Calculated properties

[DFT (PBEsol)] Ti2AlN in P63/mmc, -3% biaxial strain in the (0001) plane: volume = 12.3 Å³/atom
[PET-OMAD-S (machine-learned potential)] Sc3ZnC in Pm-3m: volume = 17.6 Å³/atom
[DFT-LDA] ordered Mg₀.₅Zn₀.₅O in #166, (0001) plane strained biaxially by +4.5%: volume = 9.8 Å³/atom
[DFT-LDA] ordered Mg₀.₅Cd₀.₅Te in #115: volume = 32.8 Å³/atom
[PET-OMAD-S (machine-learned potential)] BeH₂ in #152: volume = 7.3 Å³/atom; vs measured: BeH2 (Ibam): volume 8.09 Å³/atom (diffraction)
[MACE-MPA-0 (machine-learned potential)] BeZnSeTe in R3m, +3% uniaxial strain along [0001]: volume = 23.7 Å³/atom
[DFT (PBEsol)] hexagonal CdS, under an applied pressure of 3 GPa: volume = 23.8 Å³/atom; vs measured: CdS (P63mc) at ambient pressure: volume 25.12 Å³/atom (diffraction)
[AM05] HfSiC₂ in #115: volume = 12.9 Å³/atom
[MACE-MPA-0 (machine-learned potential)] RuO2 in P42/mnm, +3% biaxial strain in the (001) plane: volume = 11.2 Å³/atom; vs measured: unstrained RuO2 (P42/mnm): volume 10.46 Å³/atom (diffraction)
[GFN1-xTB (tight binding)] InAl₂As₃ in #156: volume = 23.1 Å³/atom
[PET-OMat-S (machine-learned potential)] rock salt SrSe, under an applied pressure of 8 GPa: volume = 27.1 Å³/atom; vs measured: SrSe (Fm-3m) at ambient pressure: volume 30.23 Å³/atom (diffraction)
[EAM (force field)] NiCu₃ in #187: volume = 11.8 Å³/atom
[PET-OMat-S (machine-learned potential)] TiAg in P4/nmm: volume = 17.2 Å³/atom; vs measured: TiAg (P4/mmm): volume 17.17 Å³/atom (diffraction)
[WC] SiGe in P-6m2: volume = 21.4 Å³/atom
[PBE+D3(BJ)] GaBNAs in #187, (0001) plane strained biaxially by -1%: volume = 15.4 Å³/atom
[DFT (PBEsol)] ordered SrSe₀.₇₅S₀.₂₅ in #221: volume = 29.1 Å³/atom
[r2SCAN meta-GGA] half-Heusler ZrCoSb: volume = 18.6 Å³/atom
[r2SCAN meta-GGA] PdAuGaSb in P3m1: volume = 19.8 Å³/atom
[DFT (PBEsol)] SnZn₂O₃ in #139: volume = 12.2 Å³/atom
[PET-OMAD-S (machine-learned potential)] ordered Cd₀.₅Hg₀.₅S in #156: volume = 25.0 Å³/atom
[RPBE] HfPtSi in F-43m, +0.75% biaxial strain in the (111) plane: volume = 19.5 Å³/atom; vs measured: unstrained HfPtSi (Pnma): volume 15.91 Å³/atom (diffraction)
[r2SCAN meta-GGA] hcp Li in #194, [0001] axis strained uniaxially by -1.5%: volume = 20.8 Å³/atom; vs measured: unstrained Li (P63/mmc): volume 21.34 Å³/atom (78 K, diffraction)
[DFT (PBE)] KNa3Br4 in Pm-3m: volume = 30.7 Å³/atom
[DFT-LDA] AlB2-type ScB₂: volume = 9.6 Å³/atom; vs measured: volume 10.08 Å³/atom (diffraction)
[PET-OMAD-S (machine-learned potential)] NiCu2Zn in P4/mmm: volume = 11.4 Å³/atom; vs measured: volume 12.01 Å³/atom (diffraction)
[DFT (PBEsol)] AgAu₂ in #140: volume = 17.9 Å³/atom
[AM05] AlB2-type VB₂ in #191, [112̄0] axis strained uniaxially by +0.75%: volume = 7.7 Å³/atom; vs measured: unstrained VB2 (P6/mmm): volume 7.82 Å³/atom (diffraction)
[DFT (PBE)] PtCu₃ in #187: volume = 13.1 Å³/atom
[r2SCAN meta-GGA] TiAl3-type TaGa₃, (001) plane strained biaxially by -1.2%: volume = 15.3 Å³/atom; vs measured: unstrained TaGa3 (I4/mmm): volume 16.05 Å³/atom (diffraction)
[PET-OMAD-S (machine-learned potential)] rock salt CsF, (001) plane strained biaxially by -1%: volume = 25.9 Å³/atom; vs measured: unstrained CsF (Fm-3m): volume 27.11 Å³/atom (diffraction)
[revTPSS] zinc-blende GaP in F-43m, +0.8% biaxial strain in the (001) plane: volume = 20.5 Å³/atom; vs measured: unstrained GaP (F-43m): volume 20.24 Å³/atom (diffraction)
[MACE-MPA-0 (machine-learned potential)] AlBP2 in P3m1: volume = 15.9 Å³/atom